DFT results

VGaO4 (No. 13) by r²SCAN => CBM effective mass 1.58 m₀
VPdNi (P-6m2) by r²SCAN => ΔE_f -0.12 eV/atom
zinc blende ZnS (No. 216) by PBEsol (remark: without LO-TO splitting) => highest-frequency Γ mode without LO–TO splitting 279 cm-1 [experimental value: highest zone-centre phonon = 276.9 cm⁻¹ (inelastic neutron scattering at room temperature)]
ordered Al0.75Ga0.25P0.25As0.75 (No. 160) by PBEsol => arithmetic mean of the Voigt and Reuss shear moduli 41.82 GPa, VRH-averaged elastic modulus E 105.7 GPa, stiffness matrix element C11 137.7 GPa, stiffness matrix element C12 46.29 GPa, stiffness matrix element C13 38.60 GPa
NbLiO3 (No. 99) by G0W0+BSE => exciton binding energy (lowest direct state) 0.655 eV, photon energy of the first optically allowed exciton resonance 3.762 eV, refractive index at 589 nm including excitonic effects 2.176 [experimental value: NbLiO3 (R3c): refractive index = 2.2 (at 1550 nm)]
YKSeTe (No. 160) by r²SCAN => volume per atom 32.3 A^3/atom
Sn2Ru2LaSr (No. 99) by PBEsol (remark: without LO-TO splitting) => highest-frequency Γ mode without LO–TO splitting 217 cm-1
wurtzite BeO (P63mc), +3.6% uniaxial strain along [1-100], other dimensions held by r²SCAN => calculated E_g 8.08 eV [experimental value: unstrained BeO (P63mc): band gap = 10.6 eV]
MoCo (P4/mmm), +1% biaxial strain in the (001) plane by r²SCAN => ε_zz (z normal to the (001) plane) -0.841 %
AgSbSe (No. 12), lattice parameters set to AgSbTe values by r²SCAN => density of states within about 0.2 eV of the Fermi energy 0.109 states/eV per atom
ordered Ta0.5Nb0.5Al3 (No. 123), lattice parameters set to TaNbW6 values by BEEF-vdW => calculated E_g 0.00 eV
InGaB2N4 (I-42m) by r2SCAN+D3(BJ) => CBM effective mass 0.28 m₀
ordered Ba0.75Sr0.25GaSi (No. 187), uniaxial strain ∥ [0001]: -2.25%, transverse dimensions constant by r²SCAN (remark: without LO-TO splitting) => highest-frequency Γ mode without LO–TO splitting 356 cm-1
Pt2MgSi2 (No. 12) by PBEsol => density of states within about 0.2 eV of the Fermi energy 0.275 states/eV per atom, arithmetic mean of the Voigt and Reuss shear moduli 57.46 GPa, VRH-averaged elastic modulus E 152.5 GPa, Poisson's ratio (Hill) 0.327, polycrystalline longitudinal sound velocity 4.836 km/s, shear sound speed (polycrystalline) 2.452 km/s
ordered Ba2Zn2Si0.5Ge0.5Pb (No. 44) by PBEsol => ΔE_f -0.41 eV/atom
Cu2ScCaSi2 (No. 164), lattice parameters set to CaScCu2Ga2 values by HSE06 => calculated E_g 0.00 eV